Simulation summary

1. Cu2InAlS4 (space group I-4): Boltzmann equation in the hybrid HSE06 κ_C/(κ_P + κ_C) at 300 K (phonon BTE, HSE06) 2.13 %, κ_lat anisotropy (most conductive over least conductive direction) at T = 300 K in HSE06 1.01, lowest principal lattice thermal conductivity κ_lat at T = 300 K with the HSE06 hybrid functional 5.98 W m-1 K-1, mean phonon Γ/ω (HSE06, 300 K) 3.6 %, mean phonon thermal conductivity at 300 K from Boltzmann transport with the HSE06 hybrid functional 6.00 W m-1 K-1
2. cubic gallium arsenide: Boltzmann equation in the hybrid HSE06 κ_C/(κ_P + κ_C) at 300 K (phonon BTE, HSE06) 0.28 %, max-to-min anisotropy ratio of the phonon thermal conductivity at 300 K from HSE06 BTE calculations 1.00, LTC in the most thermally resistive direction at 300 K from the phonon Boltzmann equation at the HSE06 level 45.05 W m-1 K-1, mode-averaged relative phonon linewidth ⟨Γ/ω⟩ (HSE06 + BTE, 300 K) 0.48 %, orientation-averaged phonon thermal conductivity at 300 K calculated with the HSE06 hybrid functional 45.1 W m-1 K-1 [experiment: thermal conductivity = 45.5 W/(m K) (zincblende, 300 K)]
3. La2Sn2O7 (space group Fd-3m): Boltzmann equation in the hybrid HSE06 κ_C/(κ_P + κ_C) at 300 K (phonon BTE, HSE06) 6.98 %, max-to-min anisotropy ratio of the phonon thermal conductivity at 300 K from HSE06 BTE calculations 1.00, LTC in the most thermally resistive direction at 300 K from the phonon Boltzmann equation at the HSE06 level 6.46 W m-1 K-1, mode-averaged relative phonon linewidth ⟨Γ/ω⟩ (HSE06 + BTE, 300 K) 2.34 %, orientation-averaged phonon thermal conductivity at 300 K calculated with the HSE06 hybrid functional 6.46 W m-1 K-1
4. Gd2S3-type scandia: Boltzmann equation in the hybrid HSE06 κ_C/(κ_P + κ_C) at 300 K (phonon BTE, HSE06) 12.58 %, max-to-min anisotropy ratio of the phonon thermal conductivity at 300 K from HSE06 BTE calculations 2.20, lowest principal lattice thermal conductivity κ_lat at T = 300 K with the HSE06 hybrid functional 4.49 W m-1 K-1, mode-averaged relative phonon linewidth ⟨Γ/ω⟩ (HSE06 + BTE, 300 K) 2.38 %, mean phonon thermal conductivity at 300 K from Boltzmann transport with the HSE06 hybrid functional 6.32 W m-1 K-1 [experiment: Sc2O3 (Ia-3): thermal conductivity = 16.5 W/(m K) (295 K)]